Comparing methods with experiment: Poisson's ratio

hcp Lu
- experiment: 0.261 (hcp, 300 K)
- experiment: 0.26 (polycrystal, 298 K)
- experiment: 0.265
- experiment: 0.27
- calculated, DFT-LDA: 0.222
- calculated, DFT (PBE): 0.221
- calculated, HSE06 hybrid DFT: 0.188

pyrochlore Sm2Zr2O7
- experiment: 0.278 (ultrasonic pulse-echo)
- experiment: 0.277 (powder)
- calculated, r2SCAN meta-GGA: 0.27

YbAl2 (Fd-3m)
- experiment: 0.102
- calculated, r2SCAN meta-GGA: 0.19

CsCl (Pm-3m)
- experiment: 0.27 (cubic, 293 K, polycrystal average from single-crystal data)
- experiment: 0.266 (298 K, adiabatic, Hill average of single-crystal elastic constants, ultrasonic)
- calculated, DFT-LDA: 0.26
- calculated, PBE+D3(BJ): 0.25
- calculated, PET-MAD-S 1.6 (machine-learned potential): 0.153